Simulation summary

According to GGA-PBE, monoclinic Mo2NiP in C2/m, No. 12 has an energy of formation of -0.4 eV/atom.
At the PW91 level, YOs3AlSi in P63/mmc (remark: doubtful: it includes the strain energy of another functional's geometry) shows an energy of formation of -0.3 eV/atom.
At the GGA-PBEsol level, RbNbNCl in P-6m2 shows an energy of formation of -0.5 eV/atom.
According to r²SCAN, cubic La2FeTiS6 in Fm-3m, No. 225 has an energy of formation of -1.6 eV/atom.
According to PBE+U, rhombohedral SrV7O12 in R-3, No. 148 has an energy of formation of -2.5 eV/atom.
At the GGA-PBE level, tetragonal BaAg3Ga4 in P4/mmm, No. 123 shows an energy of formation of -0.2 eV/atom.
At the PET-OMat-S (machine-learned potential) level, rhombohedral Ag3Au3Sb2 in R3m, No. 160 shows an energy of formation of 0.1 eV/atom.
At the SevenNet-l3i5 (machine-learned potential) level, Fe2Ni in Cmmm shows an energy of formation of -0.1 eV/atom.
At the PET-OMAD-S (machine-learned potential) level, rhombohedral Mg3Cd4S2Se5 in R3m, No. 160 shows an energy of formation of -0.9 eV/atom.
According to GGA-PBEsol, orthorhombic CdCuB4H16 in Cmm2, No. 35 has an energy of formation of 0.1 eV/atom.
According to SevenNet-0 (machine-learned potential), trigonal W3SnS4Te4 in P3m1, No. 156 (remark: doubtful: it includes the strain energy of another functional's geometry) has an energy of formation of -0.3 eV/atom.
At the SevenNet-l3i5 (machine-learned potential) level, rhombohedral CdZrH6 in R-3m, No. 166 shows an energy of formation of 0.1 eV/atom.
According to PET-OMat-S (machine-learned potential), tetragonal Mn3Co3Sn2 in P-4m2, No. 115 has an energy of formation of 0.1 eV/atom.
Experiment gives OsSb2 (Pnnm) a formation enthalpy of -22.2 kJ/mol (powder, high-temperature direct synthesis calorimetry). According to GGA-PBE, OsSb2 in Pnnm has an energy of formation of 0.0 eV/atom.
At the PET-OMat-S (machine-learned potential) level, tetragonal Sc2V2GeSi in P4mm, No. 99 shows an energy of formation of -0.6 eV/atom.
As measured, WO3 (P21/c) has a formation enthalpy of -843.4 kJ/mol. At the GGA-PBEsol level, tetragonal WO3 (tungsten trioxide) in P-421m, No. 113 shows an energy of formation of -2.3 eV/atom.
At the GGA-PBE level, hexagonal ReWSe2Te2 in P-6m2, No. 187 (remark: doubtful: it includes the strain energy of another functional's geometry) shows an energy of formation of 0.0 eV/atom.
According to PBE+D3(BJ), WMo2ReS8 in P3m1 has an energy of formation of -0.8 eV/atom.
At the rev-vdW-DF2 level, tetragonal VTaO4 in P-4m2, No. 115 shows an energy of formation of -2.7 eV/atom.
At the GGA-PBEsol level, TaWMo2C4 in P-6m2 shows an energy of formation of -0.1 eV/atom.
At the GGA-PBEsol level, rhombohedral Y2Sc3N5 in R-3m, No. 166 shows an energy of formation of -2.0 eV/atom.
According to GGA-PBE, CsCl-type AgLi in Pm-3m has an energy of formation of -0.2 eV/atom.
In the lab, PbTiO3 (macedonite, P4mm) shows a formation enthalpy of -1198.7 kJ/mol (298.15 K). At the GGA-PBEsol level, cubic perovskite lead titanate (initial space group: Pm-3m) shows an energy of formation of -2.4 eV/atom.
According to SevenNet-0 (machine-learned potential), monoclinic CdSnO3 (cadmium metastannate) in C2/m, No. 12 has an energy of formation of -1.4 eV/atom.